Calculated properties

We ran PBE+U on Ca3BiNiO6 (C2/c) and found that its largest atomic spin magnetic moment is 0.990 μ_B.
We ran PET-OMAD-S (machine-learned potential) on orthorhombic In3PAsSb (Imm2, No. 44) and found that its average volume per atom is 29.2 Å^3/atom.
We ran DFT-PBEsol on monoclinic RuNi3Ge2Si2 (Pm, No. 6) (biaxially strained by -3% in the (001) plane, cell otherwise fixed) and found that its mean NN distance is 2.291 Å, its minimum first-shell coordination distance d_min of Ge is 2.304 Å and its first-shell Ge bond distance (max.) is 2.624 Å.
When cubic ordered Sr0.5Ca0.5HfO3 (Fm-3m, No. 225) (lattice fixed to that of SrCaTi2O6) is calculated with AM05, the harmonic average of the effective mass of holes over crystal directions is 0.525 m_0.
We ran WC on IrIn (Pm-3m) (+3% biaxial strain in the (001) plane) and found that its electronic density of states near the Fermi level (within about 0.2 eV) is 0.595 states/eV per atom and its ⟨vF⟩ is 3.816 10⁵ m/s.
When trigonal SnSeTe (P3m1, No. 156) (lattice fixed to that of ZrSeTe) is calculated with DFT (LDA), the electronic density of states near the Fermi level (within about 0.2 eV) is 0.452 states/eV per atom and the ⟨vF⟩ is 6.223 10⁵ m/s.
We ran rigid-ion Morse (force field) on monoclinic ZrO2 (P21/c) (+2.25% biaxial strain in the (001) plane) and found that its average volume per atom is 12.1 Å^3/atom. In the lab, unstrained ZrO2 (P21/c) shows a volume of 11.88 Å³/atom (diffraction).
When YGa2AlN4 (Pm) (-2.4% biaxial strain in the (001) plane) is calculated with DFT-PBEsol, the theoretical minimum direct band gap is 2.207 eV.